Relaxed structures from a DFT study of interstitial Co in MoTe2 (P63/mmc)

They can include metastable forms and reference structures, such as a clean host or a free molecule. Learned potentials proposed many of the starting structures, and made any amorphous part.

A periodic cell (CoMo18Te36, charge +3), relaxed in DD-RSH-CAM with forces of up to 0.11 eV/Å left:
55
Lattice="10.6266 0 0 5.3133 9.2029 0 0 0 14.1809" pbc="T T T"
Te 1.763 1.022 1.745
Te 5.315 1.032 1.703
Te 3.545 4.092 1.701
Te 7.089 4.096 1.707
Te 10.635 4.096 1.715
Te 8.862 7.171 1.714
Te 12.414 7.171 1.716
Te 8.866 1.024 1.756
Te 5.317 7.171 1.76
Mo 3.539 2.046 3.47
Mo 7.069 2.048 3.468
Mo 10.62 2.064 3.499
Mo 5.304 5.097 3.467
Mo 8.854 5.117 3.466
Mo 12.405 5.113 3.468
Mo 7.098 8.17 3.501
Mo 10.629 8.189 3.469
Mo 14.157 8.178 3.505
Te 1.776 1.031 5.272
Te 5.311 1.033 5.258
Te 8.843 1.039 5.276
Te 3.545 4.088 5.259
Te 7.085 4.095 5.252
Te 10.63 4.114 5.267
Te 5.316 7.145 5.274
Te 8.874 7.158 5.269
Te 12.391 7.159 5.269
Te 3.554 2.045 8.909
Te 7.069 2.047 8.903
Te 10.631 2.056 8.901
Te 5.311 5.091 8.905
Te 8.86 5.112 8.919
Te 12.392 5.11 8.915
Te 7.098 8.171 8.899
Te 10.625 8.169 8.915
Te 14.155 8.168 8.902
Mo 1.788 1.027 10.675
Mo 5.319 1.01 10.706
Mo 8.846 1.035 10.669
Mo 3.535 4.096 10.706
Mo 7.092 4.091 10.706
Mo 10.631 4.1 10.709
Mo 5.321 7.142 10.67
Mo 8.864 7.156 10.708
Mo 12.388 7.15 10.709
Te 10.62 2.027 12.425
Te 7.069 8.177 12.43
Te 14.177 8.182 12.406
Te 3.535 2.035 12.456
Te 7.084 2.037 12.459
Te 5.31 5.11 12.458
Te 8.851 5.108 12.471
Te 12.391 5.109 12.474
Te 10.623 8.171 12.474
Co 15.907 9.186 14.179

A periodic cell (CoMo18Te36, charge +3, net moment 2 μB), relaxed in DD-RSH-CAM:
55
Lattice="10.6266 0 0 5.3133 9.2029 0 0 0 14.1809" pbc="T T T"
Te 5.314 1.029 1.847
Te 3.542 4.096 1.846
Te 7.088 4.098 1.842
Te 1.766 1.025 1.911
Te 8.861 1.028 1.906
Te 10.627 4.098 1.86
Te 5.316 7.168 1.907
Te 8.858 7.163 1.86
Te 12.4 7.165 1.859
Mo 3.557 2.055 3.628
Mo 7.063 2.055 3.629
Mo 5.31 5.094 3.628
Mo 8.847 5.109 3.637
Mo 12.401 5.112 3.637
Mo 10.626 8.188 3.636
Mo 10.622 2.064 3.665
Mo 7.097 8.171 3.665
Mo 14.152 8.173 3.662
Te 1.788 1.036 5.412
Te 5.316 1.033 5.405
Te 8.843 1.036 5.413
Te 3.55 4.092 5.404
Te 7.082 4.092 5.405
Te 10.63 4.109 5.413
Te 5.315 7.145 5.413
Te 8.871 7.156 5.413
Te 12.391 7.158 5.413
Te 3.548 2.045 8.761
Te 7.068 2.046 8.761
Te 10.623 2.057 8.761
Te 5.309 5.094 8.761
Te 8.857 5.11 8.77
Te 12.389 5.111 8.77
Te 7.096 8.167 8.761
Te 10.623 8.169 8.769
Te 14.151 8.167 8.763
Mo 1.787 1.029 10.511
Mo 5.314 1.015 10.538
Mo 8.842 1.032 10.51
Mo 3.538 4.092 10.538
Mo 7.092 4.093 10.537
Mo 10.631 4.109 10.546
Mo 5.317 7.139 10.51
Mo 8.876 7.149 10.545
Mo 12.382 7.147 10.546
Te 3.539 2.038 12.315
Te 7.081 2.04 12.315
Te 10.623 2.035 12.268
Te 5.312 5.104 12.315
Te 8.851 5.105 12.331
Te 12.397 5.106 12.329
Te 7.078 8.175 12.269
Te 10.625 8.174 12.328
Te 14.173 8.177 12.263
Co 0.004 0.002 14.178

A periodic cell (CoMo18Te36, charge +1), relaxed in DD-RSH-CAM with forces of up to 0.34 eV/Å left:
55
Lattice="10.6266 0 0 5.3133 9.2029 0 0 0 14.1809" pbc="T T T"
Te 12.303 7.104 1.644
Te 10.63 4.183 1.68
Te 8.939 7.115 1.673
Te 5.316 1.028 1.778
Te 8.798 1.044 1.768
Te 1.821 1.05 1.763
Te 3.542 4.093 1.775
Te 7.117 4.109 1.752
Te 5.308 7.094 1.77
Co 5.312 9.198 3.344
Mo 7.067 2.087 3.541
Mo 5.338 5.068 3.541
Mo 8.9 5.14 3.549
Mo 12.356 5.145 3.539
Mo 7.33 8.037 3.549
Mo 13.901 8.025 3.5
Mo 10.632 8.127 3.538
Mo 3.558 2.058 3.551
Mo 10.625 2.32 3.553
Te 1.788 1.031 5.286
Te 5.324 1.026 5.314
Te 8.852 1.018 5.261
Te 3.545 4.099 5.319
Te 7.115 4.108 5.339
Te 5.306 7.156 5.257
Te 10.64 4.187 5.412
Te 8.945 7.123 5.414
Te 12.335 7.123 5.412
Te 3.54 2.043 8.838
Te 7.085 2.043 8.841
Te 10.624 2.043 8.843
Te 5.312 5.113 8.839
Te 8.851 5.112 8.847
Te 12.399 5.112 8.846
Te 7.083 8.18 8.843
Te 10.626 8.183 8.848
Te 14.169 8.181 8.846
Mo 1.775 1.027 10.616
Mo 5.315 1.031 10.615
Mo 8.858 1.027 10.621
Mo 3.549 4.091 10.615
Mo 7.084 4.091 10.616
Mo 10.63 4.092 10.615
Mo 5.317 7.16 10.618
Mo 8.857 7.163 10.618
Mo 12.403 7.163 10.619
Te 3.541 2.045 12.392
Te 7.081 2.045 12.394
Te 10.627 2.045 12.392
Te 5.311 5.11 12.392
Te 8.852 5.109 12.386
Te 12.4 5.108 12.386
Te 7.083 8.18 12.392
Te 10.626 8.184 12.388
Te 14.168 8.179 12.395

A periodic cell (CoMo18Te36, charge +1, net moment 2 μB), relaxed in DD-RSH-CAM with forces of up to 0.31 eV/Å left:
55
Lattice="10.6266 0 0 5.3133 9.2029 0 0 0 14.1809" pbc="T T T"
Te 10.638 4.212 1.637
Te 8.967 7.109 1.636
Te 12.326 7.117 1.655
Te 5.313 1.019 1.765
Te 1.819 1.052 1.765
Te 8.787 1.08 1.762
Te 3.534 4.096 1.765
Te 7.117 4.11 1.758
Te 5.325 7.067 1.759
Co 5.312 9.199 3.392
Mo 3.558 2.057 3.534
Mo 7.042 2.084 3.54
Mo 10.619 2.396 3.523
Mo 5.324 5.053 3.54
Mo 8.921 5.149 3.533
Mo 12.349 5.134 3.538
Mo 7.384 7.994 3.523
Mo 10.625 8.128 3.536
Mo 13.897 8.018 3.55
Te 1.769 1.02 5.253
Te 5.308 1.02 5.31
Te 8.823 1.052 5.265
Te 3.533 4.091 5.312
Te 7.116 4.108 5.322
Te 5.326 7.11 5.266
Te 10.634 4.197 5.429
Te 8.953 7.112 5.428
Te 12.322 7.115 5.432
Te 3.538 2.042 8.844
Te 7.084 2.043 8.844
Te 10.625 2.043 8.847
Te 5.312 5.112 8.843
Te 7.082 8.18 8.847
Te 14.169 8.181 8.846
Te 8.852 5.112 8.854
Te 12.4 5.111 8.851
Te 10.625 8.184 8.853
Mo 1.774 1.026 10.622
Mo 5.315 1.031 10.62
Mo 8.857 1.028 10.621
Mo 3.548 4.09 10.619
Mo 7.084 4.091 10.619
Mo 10.631 4.091 10.62
Mo 5.317 7.16 10.62
Mo 8.857 7.164 10.622
Mo 12.403 7.163 10.62
Te 3.54 2.044 12.396
Te 7.082 2.046 12.395
Te 10.625 2.044 12.396
Te 5.312 5.111 12.394
Te 8.852 5.11 12.388
Te 12.401 5.11 12.389
Te 7.082 8.18 12.396
Te 10.627 8.183 12.39
Te 14.17 8.18 12.394

A periodic cell (CoMo18Te36, charge -1, net moment 2 μB), relaxed in DD-RSH-CAM with forces of up to 0.18 eV/Å left:
55
Lattice="10.6266 0 0 5.3133 9.2029 0 0 0 14.1809" pbc="T T T"
Te 10.632 4.179 1.647
Te 12.288 7.106 1.64
Te 1.879 1.078 1.739
Te 8.962 7.11 1.664
Te 5.322 1.035 1.796
Te 8.751 1.054 1.77
Te 3.517 4.12 1.81
Te 7.141 4.122 1.79
Te 5.31 7.044 1.761
Co 0.008 0 3.163
Mo 10.61 2.383 3.547
Mo 12.278 5.167 3.549
Mo 7.372 7.975 3.546
Mo 13.864 7.968 3.522
Mo 10.63 8.127 3.548
Mo 3.572 2.07 3.556
Mo 7.059 2.094 3.562
Mo 5.339 5.053 3.562
Mo 8.974 5.158 3.554
Te 1.762 1.011 5.223
Te 8.864 1.005 5.221
Te 5.319 7.155 5.24
Te 5.32 1.032 5.323
Te 3.514 4.117 5.311
Te 7.143 4.123 5.336
Te 8.952 7.121 5.433
Te 12.317 7.123 5.443
Te 10.634 4.166 5.454
Te 3.539 2.043 8.838
Te 7.084 2.043 8.838
Te 10.625 2.041 8.844
Te 5.311 5.113 8.837
Te 12.4 5.112 8.848
Te 7.082 8.181 8.845
Te 14.17 8.182 8.847
Te 8.852 5.111 8.852
Te 10.626 8.184 8.85
Mo 1.775 1.027 10.624
Mo 5.316 1.032 10.618
Mo 8.856 1.029 10.624
Mo 3.55 4.091 10.618
Mo 7.08 4.09 10.618
Mo 10.631 4.089 10.621
Mo 5.318 7.158 10.622
Mo 8.857 7.165 10.623
Mo 12.401 7.162 10.622
Te 3.543 2.047 12.399
Te 7.08 2.047 12.401
Te 10.625 2.043 12.402
Te 5.311 5.109 12.399
Te 8.85 5.109 12.39
Te 12.401 5.109 12.392
Te 7.082 8.18 12.4
Te 10.627 8.185 12.394
Te 14.169 8.179 12.398

A periodic cell (CoMo18Te36, net moment 3 μB), relaxed in DD-RSH-CAM with forces of up to 0.15 eV/Å left:
55
Lattice="10.6266 0 0 5.3133 9.2029 0 0 0 14.1809" pbc="T T T"
Te 10.644 4.19 1.622
Te 8.963 7.115 1.637
Te 12.303 7.112 1.642
Te 1.809 1.036 1.797
Te 5.314 1.034 1.757
Te 8.804 1.039 1.786
Te 3.527 4.104 1.766
Te 7.136 4.124 1.777
Te 5.31 7.099 1.78
Co 10.63 0.009 3.481
Mo 3.575 2.069 3.533
Mo 7.05 2.075 3.533
Mo 10.6 2.4 3.53
Mo 5.315 5.077 3.533
Mo 12.318 5.138 3.532
Mo 8.981 5.163 3.531
Mo 7.364 7.952 3.529
Mo 13.886 7.974 3.53
Mo 10.616 8.145 3.53
Te 1.794 1.026 5.25
Te 5.315 1.033 5.308
Te 8.819 1.029 5.263
Te 3.527 4.103 5.301
Te 7.137 4.123 5.289
Te 5.311 7.113 5.27
Te 10.644 4.187 5.44
Te 8.961 7.118 5.423
Te 12.304 7.114 5.42
Te 3.539 2.043 8.839
Te 7.083 2.044 8.84
Te 10.625 2.042 8.842
Te 5.312 5.11 8.838
Te 8.851 5.111 8.85
Te 12.401 5.112 8.847
Te 7.083 8.179 8.842
Te 10.626 8.185 8.849
Te 14.169 8.181 8.843
Mo 1.774 1.025 10.619
Mo 5.315 1.032 10.618
Mo 8.856 1.028 10.619
Mo 3.549 4.09 10.617
Mo 7.082 4.09 10.618
Mo 10.631 4.09 10.617
Mo 5.317 7.157 10.617
Mo 8.857 7.164 10.619
Mo 12.403 7.163 10.618
Te 3.539 2.044 12.396
Te 7.082 2.046 12.397
Te 10.625 2.043 12.395
Te 5.312 5.111 12.396
Te 8.852 5.109 12.386
Te 12.401 5.11 12.387
Te 7.082 8.179 12.394
Te 10.628 8.185 12.389
Te 14.169 8.179 12.393

A periodic cell (CoMo18Te36, net moment 3 μB), relaxed in HSE06 with forces of up to 0.11 eV/Å left:
55
Lattice="10.6266 0 0 5.3133 9.2029 0 0 0 14.1809" pbc="T T T"
Te 10.642 4.186 1.63
Te 8.956 7.12 1.65
Te 12.301 7.113 1.654
Te 1.79 1.021 1.808
Te 5.317 1.037 1.761
Te 8.826 1.018 1.801
Te 3.529 4.104 1.774
Te 7.14 4.123 1.781
Te 5.309 7.12 1.79
Co 10.631 0.013 3.49
Mo 3.568 2.063 3.53
Mo 7.062 2.071 3.53
Mo 10.598 2.392 3.53
Mo 5.32 5.086 3.531
Mo 12.314 5.138 3.531
Mo 8.986 5.167 3.531
Mo 7.347 7.965 3.531
Mo 13.897 7.981 3.531
Mo 10.616 8.145 3.53
Te 1.78 1.017 5.241
Te 8.834 1.013 5.249
Te 5.317 1.037 5.3
Te 3.529 4.103 5.289
Te 7.14 4.122 5.282
Te 5.308 7.125 5.262
Te 10.642 4.184 5.432
Te 8.955 7.121 5.411
Te 12.302 7.114 5.408
Te 3.539 2.043 8.844
Te 7.083 2.044 8.844
Te 10.625 2.042 8.847
Te 5.312 5.11 8.843
Te 7.083 8.179 8.847
Te 14.169 8.181 8.848
Te 8.851 5.111 8.854
Te 12.401 5.112 8.852
Te 10.626 8.185 8.853
Mo 1.774 1.025 10.619
Mo 5.315 1.032 10.618
Mo 8.857 1.027 10.62
Mo 3.549 4.09 10.618
Mo 7.083 4.09 10.618
Mo 10.631 4.091 10.617
Mo 5.317 7.157 10.618
Mo 8.858 7.163 10.62
Mo 12.402 7.163 10.618
Te 3.539 2.045 12.392
Te 7.082 2.046 12.393
Te 10.625 2.043 12.39
Te 5.312 5.111 12.392
Te 8.852 5.11 12.383
Te 12.401 5.111 12.383
Te 7.082 8.179 12.39
Te 10.627 8.185 12.385
Te 14.169 8.179 12.389

A periodic cell (CoMo18Te36, charge -1, net moment 4 μB), relaxed in HSE06:
55
Lattice="10.6266 0 0 5.3133 9.2029 0 0 0 14.1809" pbc="T T T"
Te 10.638 4.196 1.629
Te 8.957 7.116 1.634
Te 12.304 7.106 1.632
Te 1.78 1.027 1.82
Te 5.317 1.01 1.772
Te 8.84 1.028 1.81
Te 3.525 4.107 1.779
Te 7.138 4.122 1.787
Te 5.314 7.135 1.806
Mo 3.564 2.058 3.526
Mo 7.064 2.062 3.526
Mo 10.602 2.406 3.529
Mo 5.32 5.088 3.528
Mo 8.985 5.181 3.529
Mo 12.305 5.156 3.529
Mo 7.381 7.972 3.528
Mo 13.855 7.985 3.528
Mo 10.624 8.094 3.528
Co 15.932 9.2 3.515
Te 1.78 1.028 5.231
Te 8.84 1.025 5.241
Te 5.313 7.135 5.247
Te 5.318 1.011 5.282
Te 3.526 4.106 5.278
Te 7.138 4.12 5.269
Te 10.639 4.196 5.428
Te 8.956 7.117 5.422
Te 12.304 7.107 5.424
Te 3.54 2.043 8.841
Te 7.083 2.044 8.843
Te 10.625 2.044 8.847
Te 5.312 5.109 8.842
Te 7.083 8.18 8.846
Te 14.17 8.182 8.847
Te 8.85 5.112 8.852
Te 12.402 5.112 8.851
Te 10.626 8.185 8.854
Mo 1.775 1.026 10.62
Mo 5.314 1.033 10.62
Mo 8.856 1.028 10.621
Mo 3.549 4.088 10.618
Mo 7.083 4.09 10.619
Mo 10.63 4.093 10.618
Mo 5.317 7.157 10.618
Mo 8.856 7.163 10.62
Mo 12.405 7.163 10.619
Te 3.54 2.045 12.397
Te 7.082 2.045 12.397
Te 10.626 2.045 12.392
Te 5.312 5.11 12.395
Te 8.851 5.11 12.387
Te 12.402 5.111 12.386
Te 7.082 8.18 12.392
Te 10.628 8.184 12.387
Te 14.171 8.18 12.392

A periodic cell (CoMo18Te36, charge -1), relaxed in DD-RSH-CAM with forces of up to 0.20 eV/Å left:
55
Lattice="10.6266 0 0 5.3133 9.2029 0 0 0 14.1809" pbc="T T T"
Te 1.838 1.062 1.743
Te 8.786 1.066 1.735
Te 10.635 4.187 1.704
Te 5.315 7.074 1.735
Te 8.944 7.118 1.701
Te 12.323 7.116 1.695
Te 5.318 1.016 1.796
Te 3.534 4.101 1.798
Te 7.121 4.112 1.798
Co 15.935 9.198 3.016
Mo 10.62 2.304 3.546
Mo 7.309 8.04 3.545
Mo 3.563 2.057 3.555
Mo 7.064 2.068 3.559
Mo 5.323 5.079 3.561
Mo 8.917 5.147 3.564
Mo 12.355 5.137 3.565
Mo 13.936 8.042 3.55
Mo 10.627 8.134 3.563
Te 1.74 1.003 5.224
Te 8.881 1.007 5.23
Te 5.314 7.186 5.23
Te 5.318 1.026 5.33
Te 3.543 4.094 5.33
Te 7.11 4.104 5.328
Te 10.635 4.159 5.426
Te 8.919 7.132 5.427
Te 12.342 7.127 5.438
Te 3.539 2.043 8.84
Te 7.085 2.043 8.841
Te 10.625 2.042 8.845
Te 5.312 5.114 8.84
Te 8.853 5.112 8.849
Te 12.398 5.112 8.847
Te 7.082 8.181 8.845
Te 10.626 8.182 8.85
Te 14.17 8.182 8.847
Mo 1.775 1.026 10.624
Mo 5.316 1.03 10.62
Mo 8.856 1.028 10.625
Mo 3.547 4.091 10.619
Mo 7.084 4.091 10.62
Mo 10.63 4.092 10.622
Mo 5.317 7.16 10.624
Mo 8.857 7.162 10.623
Mo 12.402 7.162 10.622
Te 3.543 2.046 12.399
Te 7.08 2.046 12.4
Te 10.626 2.045 12.4
Te 5.312 5.109 12.398
Te 8.852 5.11 12.395
Te 12.4 5.11 12.395
Te 7.084 8.18 12.4
Te 10.627 8.182 12.396
Te 14.169 8.18 12.4

A periodic cell (CoMo18Te36, charge -1, net moment 4 μB), relaxed in DD-RSH-CAM with forces of up to 0.11 eV/Å left:
55
Lattice="10.6266 0 0 5.3133 9.2029 0 0 0 14.1809" pbc="T T T"
Te 10.636 4.201 1.622
Te 8.958 7.122 1.624
Te 12.31 7.112 1.622
Te 1.797 1.039 1.801
Te 5.316 1.01 1.765
Te 8.821 1.043 1.792
Te 3.519 4.104 1.777
Te 7.142 4.119 1.783
Te 5.316 7.099 1.788
Co 10.618 0 3.507
Mo 3.569 2.056 3.529
Mo 7.058 2.059 3.528
Mo 10.605 2.421 3.528
Mo 5.319 5.074 3.531
Mo 8.982 5.188 3.529
Mo 12.301 5.164 3.53
Mo 7.385 7.97 3.526
Mo 13.857 7.981 3.528
Mo 10.626 8.096 3.528
Te 1.786 1.031 5.24
Te 8.833 1.034 5.248
Te 5.317 1.01 5.292
Te 3.518 4.103 5.284
Te 7.143 4.117 5.276
Te 5.317 7.109 5.26
Te 10.636 4.2 5.435
Te 8.956 7.123 5.432
Te 12.31 7.114 5.436
Te 3.539 2.042 8.837
Te 7.083 2.043 8.838
Te 10.625 2.043 8.844
Te 5.312 5.109 8.837
Te 8.85 5.111 8.849
Te 12.402 5.112 8.848
Te 7.083 8.18 8.843
Te 14.171 8.182 8.844
Te 10.626 8.185 8.852
Mo 1.776 1.027 10.621
Mo 5.314 1.034 10.62
Mo 8.856 1.029 10.622
Mo 3.55 4.087 10.619
Mo 7.082 4.089 10.619
Mo 10.63 4.092 10.619
Mo 5.318 7.157 10.618
Mo 8.856 7.163 10.621
Mo 12.406 7.163 10.62
Te 3.54 2.045 12.402
Te 7.081 2.046 12.402
Te 10.626 2.045 12.398
Te 5.311 5.11 12.4
Te 8.85 5.109 12.39
Te 12.403 5.11 12.389
Te 7.081 8.18 12.397
Te 10.628 8.185 12.391
Te 14.172 8.18 12.397
